First-principles data

Compound & Symmetry & Method & Result & lab value \\
\hline
D019 Fe3Sn & - & r2SCAN & volume 14 Å3/atom & volume = 13.98 Å³/atom (diffraction) \\
PbNb2O6 & Pbcn & HSE06 & computed smallest direct band-gap energy Eg,dir 4.19 eV; computed energy gap including spin-orbit interaction 3.83 eV & - \\
titania-OI & No. 61 & r²SCANh & volume 10 Å3/atom & volume = 10.72 Å³/atom (diffraction) \\
DySb2AsSe6 & P21/m & r²SCAN with the gap of HSE06, with independent particles & k (film, λ = 365 nm) 2.50; optical constant n of the film at a wavelength of 365 nm 3.81 & - \\
Y4Ga2O9 & P21/c & r²SCAN, at 300 K with vibrations & mean atomic volume at T = 300 K (r²SCAN, lattice vibrations included) 14.15 Å3/atom & - \\
rhombohedral Y3O (0001) surface & No. 167 & r2SCAN & surface energy σ 1.0 J/m2 & - \\
orthorhombic Cs4Mg3Br4Cl6 & No. 64 & r2SCAN & mass density 3.39 g cm⁻³; signed distance to the hull of all other phases (positive above) 9 meV atom⁻¹; cohesive energy 3.36 eV per atom & - \\
trigonal Mo2Tc & No. 164 & r2SCAN & logarithmic moment ω_log of the Eliashberg spectral function at the r2SCAN level 16.0 meV; clean-limit London penetration depth (r2SCAN) 41 nm; ξ_clean (r²SCAN) 11 nm; superconducting gap variation over the Fermi surface (r2SCAN) 30 %; twice the first moment of the Eliashberg function α²F(ω) in r2SCAN 510 meV² & - \\